{"formula": "ordered Ni₅Sn₀.₅Si₀.₅Se₂", "sg": "Cmmm, #65", "case": "[001] axis strained uniaxially by -1.6%", "xc": "r²SCAN+rVV10", "atomic volume [Å3/atom]": 15}
{"formula": "Sc4PAsBi2", "sg": "Imma", "case": "C2/m order with 46% unlike pairs", "xc": "PBEsol", "atomic volume [Å3/atom]": 22}
{"formula": "β-cristobalite SiO₂", "sg": "I-42d, #122", "experiment": "SiO2 (P3221): volume = 12.56 Å³/atom (298 K, diffraction)", "xc": "SG4", "atomic volume [Å3/atom]": 16}
{"formula": "In5Ga3P4As4", "sg": "Cm", "case": "+0.5% biaxial strain in the (010) plane", "xc": "r2SCAN", "atomic volume [Å3/atom]": 25}
{"formula": "Au₃PSe₄", "sg": "Pmn2₁, #31", "xc": "AM05", "atomic volume [Å3/atom]": 24}
{"formula": "perovskite LaInO₃", "case": "under biaxial strain of -1.2% in the (001) plane", "experiment": "unstrained LaInO3 (Pnma): volume = 13.97 Å³/atom (295 K, diffraction)", "xc": "r2SCAN", "atomic volume [Å3/atom]": 14}
{"formula": "LaInTeSe", "sg": "R3m, #160", "xc": "PBEsol", "atomic volume [Å3/atom]": 33}
{"formula": "Ta₄SnC₂As", "sg": "P-6m2, #187", "case": "under biaxial strain of +1.6% in the (0001) plane", "xc": "r2SCAN", "atomic volume [Å3/atom]": 15}
{"formula": "Zr₃VO", "sg": "Cmcm, #63", "case": "collinear AFM, moments changing sign from one (001) plane to the next", "xc": "r2SCAN", "atomic volume [Å3/atom]": 17}
{"formula": "CaPbSn₂O₆", "sg": "Pmm2, #25", "case": "at 12 gigapascals", "xc": "r2SCAN", "atomic volume [Å3/atom]": 13}
{"formula": "Zr₂NiGeSi", "sg": "C2/m, #12", "case": "under biaxial strain of +1.2% in the (001) plane", "xc": "HSE06", "atomic volume [Å3/atom]": 17}
{"formula": "Na₂HgMnCl₆", "sg": "R3, #146", "xc": "rMS-RPBEl", "atomic volume [Å3/atom]": 26}